First-principles data

Compound & Symmetry & Case & experiment & Method & Result \\
\hline
TaMoGe2Si2 & Amm2 & - & - & rev-vdW-DF2 & atomic volume 15.2 Å3/atom \\
LuSc5N6 & P-3m1 & - & - & LDA & atomic volume 11.2 Å3/atom \\
CB4Cl6O & R3m & at p = 4.5 GPa & CB4Cl6O (R3m) at ambient pressure: volume = 22.69 Å³/atom (292 K, diffraction) & rVV10 & atomic volume 17.3 Å3/atom \\
CuAgCdGeTe4 & I-4 & - & - & PBEsol & isotropic aggregate V_S 1.692 km s⁻¹; elastic Debye temperature θ_D 183.1 K \\